Computed values

Ba2Al3Ge [P-6m2, hexagonal]
functional: optB86b-vdW
density of states N(E) averaged over approximately E_F ± 0.2 eV: 0.696 states/eV per atom

Al2C [P-3m1, trigonal]
functional: optB86b-vdW
density of states N(E) averaged over approximately E_F ± 0.2 eV: 0.320 states/eV per atom

ZrIr2In [Pmmm, orthorhombic]
functional: HSE06
E_f: -0.7 eV atom⁻¹

Ga5AlN6 [C222, orthorhombic]
functional: HSE06
calculated smallest valence-to-conduction band gap at the same k-point: 3.405 eV
hole effective mass (harmonic mean over directions): 0.457 m0

InAl3N2As2 [P3m1, trigonal], [1-100], [11-20] shear strain component = +3.6%
functional: LDA
density of states N(E) averaged over approximately E_F ± 0.2 eV: 0.085 states/eV per atom
energy difference ΔE with respect to the unstrained lattice: 2.652 meV atom⁻¹
shear stress: 1.329 GPa

Sr2TiO3F2 [P4/nmm, tetragonal]
functional: r2SCAN
hole effective mass (harmonic mean over directions): 1.473 m0

scheelite-type ScVO4 [I41/a], -2% biaxial strain in the (110) plane
functional: HSE06
calculated band-gap energy: 3.7 eV
measured: unstrained ScVO4 (I41/amd): optical gap 3.49 eV (77 K, lowest band of the luminescence excitation spectrum)

PdPtAuCu2 [Cm]
functional: rev-vdW-DF2
cell volume per atom: 15 Å3/atom

In7PAs6 [R3m]
functional: HISS+SOC
calculated smallest valence-to-conduction band gap at the same k-point: 0.799 eV

BeZn2STe2 [Imm2, orthorhombic]
functional: HSE06
calculated band-gap energy: 2.2 eV

CuNiGaAl [P4mm, tetragonal]
functional: MS0
density of states N(E) averaged over approximately E_F ± 0.2 eV: 0.230 states/eV per atom
mean magnitude of the group velocity on the Fermi surface: 9.102 10⁵ m/s

SnGe4C [I-4m2]
functional: HSE06
remark: doubtful: the cell is unstable against strain in DFT
incompressibility: 82 GPa

ScPtAg [I4mm]
functional: r2SCAN
cell volume per atom: 18 Å3/atom

GeSi6C [P3m1, trigonal]
functional: PET-OMat-S (machine-learned potential)
remark: without LO-TO splitting
top zone-centre optical mode: 619 cm⁻¹

tetragonal PbTiO3 [P4mm], +2.25% shear strain between [001] and [100]
functional: DD-RSH-CAM
remark: doubtful: differences from other cells or methods may come from unequal k-meshes, smearings or other settings
calculated band-gap energy: 3.8 eV

YSH [P-6m2, hexagonal]
functional: DD-r2SCANH
calculated band-gap energy: 2.9 eV

SrLaGa4 [I-4m2, tetragonal]
functional: HSE06
calculated band-gap energy: 0.0 eV

Sc2SiTe [R-3m, rhombohedral]
functional: rev-vdW-DF2
density of states N(E) averaged over approximately E_F ± 0.4 eV: 0.258 states/eV per atom

Al3NPAs [Imm2, orthorhombic], ε_[010] = -1%, uniaxial
functional: PBEsol
calculated smallest valence-to-conduction band gap at the same k-point: 0.340 eV

SbRh3 [Pm-3m]
functional: PET-OMat-S (machine-learned potential)
E_f: -0.2 eV atom⁻¹

La6AsP3Se2 [C2, monoclinic], under biaxial strain of +2.4% in the (100) plane
functional: r2SCAN
longest La–neighbour distance in the first coordination sphere: 3.168 angstrom
strain along the (100) plane normal: -2.160 %

Ga2SeS [P3m1], +0.5% uniaxial strain along [1-100]
functional: HSE06+D3(BJ)
calculated band-gap energy: 1.9 eV

WVS2Se2 [P-6m2]
functional: MS-PBEl
net magnetization: 0.2 μB per atom

CoNiAg [I4mm, tetragonal]
functional: LDA
calculated band-gap energy: 0.0 eV